Crystal; Symmetry; Case; Theory; Remark; Result; experiment
MoNiSi; F-43m; -; DFT-PBE; -; "N(E) within ~0.2 eV of E_F 0.980 states/eV per atom; average electron speed at the Fermi level 2.103 10⁵ m/s; spin polarization near the Fermi level 21.81 %; largest local magnetic moment (spin contribution) 0.851 Bohr magnetons"; -
ordered Ta0.5Nb0.5N; C2/m; -1.6% uniaxial deformation along [100]; DFT-r2SCAN; -; "longest N–X distance (X = first-shell neighbor) 2.361 Å; ⟨ε_⊥⟩ 0.549 %"; -
Y2OTe2; P-6m2; +2% uniaxial strain along [0001]; DFT-HSE06; -; calculated energy band gap 1.10 eV; -
NiAgCuIn; Pmmm; -; DFT-PBEsol; -; "mass per unit volume 9.873 g/cc; mean nearest-neighbour (NN) spacing 2.663 Å; a-axis lattice constant 3.535 Å; b lattice parameter 3.984 Å; c-axis lattice parameter 4.119 Å; average nearest-neighbor distance at the 12-coordinate Ni site 2.748 Å"; -
β-Si3N4; P6_3/m; (0001)-plane biaxial strain: +0.5%; DFT-PBEsol; -; cell volume per atom 10.6 Å³/atom; unstrained Si3N4 (P63/m): volume = 10.42 Å³/atom (diffraction)
Fe4PtNi5; P2/m; -; DFT-PBE; doubtful: it includes the strain energy of another functional's geometry; enthalpy of formation -0.05 eV/atom; -
Mg4ZrN4; P-43m; +1.5% biaxial strain in the (001) plane, other dimensions held; GW (G₀W₀@PBEsol); -; calculated direct gap E_g,dir 3.517 eV; -
ordered In0.5Ga0.5S; -; 2D sheet; PW91; -; ionisation energy 6.36 eV; -
ScAlN2; P-3m1; -; DFT (LDA); -; cell volume per atom 9.5 Å³/atom; -
ZrMoTe8; P422; -; DFT-r2SCAN; doubtful: it includes the strain energy of another functional's geometry; enthalpy of formation -0.36 eV/atom; -
ordered Ga0.2Al0.8P; I-4m2; (001)-plane biaxial strain: -0.5%; DFT-PBE; -; calculated energy band gap 1.58 eV; -
LaIr3B2; P6/mmm; -; DFT-r2SCAN; -; enthalpy of formation -0.72 eV/atom; -
ScInY2O6; R3; (10-10)-plane biaxial strain: -1%; DFT-PBEsol; -; cell volume per atom 13.0 Å³/atom; -
AgNaCl2; R-3m; -; PBE+D3; -; calculated energy band gap 2.43 eV; -
orthorhombic perovskite BaTiO3; -; (001)-plane biaxial strain: +2.4%; DFT (LDA); -; "longest Ti–X distance (X = first-shell neighbor) 2.120 Å; out-of-plane strain ε_⊥ for the (001) orientation -1.155 %"; -
LiRuIn2; Fm-3m; +3% biaxial strain in the (110) plane; DFT (LDA); -; "N(E) within ~0.2 eV of E_F 0.496 states/eV per atom; average electron speed at the Fermi level 6.375 10⁵ m/s; strain energy per atom 18.01 meV atom⁻¹; average of the two in-plane principal stresses (tension taken as positive) 5.692 GPa"; -